Measurements on ClNa3O4W (P4/nmm) find a volume of 16.83 Å³/atom (293 K, diffraction). r²SCAN+D4 predicts that ClNa3O4W (space group P4/nmm) has a volume of 16.3 Å³/atom.
As measured, KClO4 (Pnma) has a formation enthalpy of -432.8 kJ/mol, or -0.7476 eV/atom (298.15 K, evaluated thermochemical table). HSE06+D3 gives barite-type potassium perchlorate an E_f of -0.73 eV per atom.
DFT (PBEsol) gives β-cadmium diphosphide an E_f of -0.12 eV per atom.
PBE0 gives Cl3CsIn (space group I4/m) an E_f of -1.60 eV per atom.
When NiP2 (C2/c) is measured, a = 6.374, b = 5.616, c = 5.629 Å (single crystal, 100 K, single-crystal X-ray diffraction, on the paper's own axes). r²SCANh gives monoclinic NiP2 (space group C2/c) a unit-cell parameter a of 6.466 Å, a b-axis lattice constant of 5.560 Å, a lattice constant c of 5.586 Å and a β angle of 119.02 deg.
BLYP gives gadolinium cuprate (Gd2CuO4) (space group I4/mmm) an E_f of -2.73 eV per atom.
HSE06+D3 gives Li2GeO3 (space group Cmc21) an electronic dielectric constant of 2.79.
In the lab, FePd3 (Pm-3m) shows a = 3.84 Å (L1_2 (AuCu3 type)). BEEF-vdW gives L12 FePd3 (space group Pm-3m) a unit-cell parameter a of 3.924 Å.
Experimentally, YbS (Fm-3m) has a formation enthalpy of -97.9 kcal/mol (298 K). vdW-DF3-opt2 gives NaCl-type ytterbium monosulfide an E_f of -2.26 eV per atom.
In the lab, In3Pd2 (P-3m1) shows a formation enthalpy of -0.5908 eV/atom (300 K, high-temperature direct drop calorimetry). DFT (PBE) predicts that In3Pd2 (space group P-3m1) has an E_f of -0.47 eV per atom.
Measurements on Cu2ZnSiS4 (Pmn21) find a = 7.437, b = 6.4, c = 6.139 Å (single crystal, 296 K, single-crystal X-ray diffraction, on the paper's own axes). r²SCAN+rVV10 predicts that wurtz-stannite copper zinc silicon sulfide has a unit-cell parameter a of 7.280 Å, a b-axis lattice constant of 6.384 Å and a lattice constant c of 6.098 Å.
When Pd3Sn (Pm-3m) is measured, the volume is 15.71 Å³/atom (diffraction). BEEF-vdW predicts that L12 Pd3Sn (space group Pm-3m) has a volume of 16.9 Å³/atom.
As measured, K2Mo3O10 (C2/c) has a volume of 16.02 Å³/atom (diffraction). RPBE gives potassium trimolybdate (K2Mo3O10) (space group C2/c) (remark: it relaxed far from the starting structure) a volume of 19.6 Å³/atom.
When LuH2 (Fm-3m) is measured, the formation enthalpy is -208 kJ/mol. DFT (PBE) gives fluorite-type lutetium dihydride an E_f of -0.66 eV per atom.
In the lab, Cu3LiS4Ti (P-43m) shows a band gap of 2.23 eV (powder, diffuse reflectance). r²SCANh gives Cu3LiS4Ti (space group P-43m) a computed band-gap energy of 2.41 eV.
Experiment gives Ir2Nd (Fd-3m) a = 7.605 Å (C15 Cu2Mg type). LAK predicts that C15 Ir2Nd has a unit-cell parameter a of 7.731 Å.
DFT (PBE) predicts that chalcopyrite cadmium silicon arsenide has a volume of 24.6 Å³/atom.
vdW-DF2 predicts that orthorhombic cadmium stannate has an E_f of -1.46 eV per atom.
AM05 gives spinel CuRh2S4 (space group Fd-3m) a longitudinal sound velocity of 5.43 km/s, a S-wave velocity VS of 2.48 km/s and a TD of 326 K.
HSEsol gives AlCTi2 MAX phase (space group P63/mmc) (remark: without LO-TO splitting) an ω_max(Γ) of 686 cm^-1.
In the lab, Mg3Cd (P63/mmc) shows a formation enthalpy of -22 kJ/mol for Mg3Cd, or -0.058 eV/atom (D019). BLYP predicts that Mg3Cd (space group P63/mmc) has an E_f of -0.08 eV per atom.
Experimentally, Sn2P2Se6 (P21/c) has a = 6.808, b = 7.682, c = 11.667 Å (single crystal, 293 K, single-crystal X-ray diffraction, on the paper's own axes). BEEF-vdW gives tin selenohypodiphosphate (Sn2P2Se6) (space group P21/c) a unit-cell parameter a of 7.021 Å, a b-axis lattice constant of 7.910 Å, a lattice constant c of 12.179 Å and a β angle of 124.00 deg.
Experimentally, MnO (Fm-3m) has a volume of 10.98 Å³/atom (diffraction). DFT (r2SCAN) predicts that rock-salt manganese(II) oxide (space group Fm-3m) has a volume of 10.8 Å³/atom.
DFT (r2SCAN) predicts that spinel zinc gallate (space group Fd-3m) has a volume of 10.3 Å³/atom.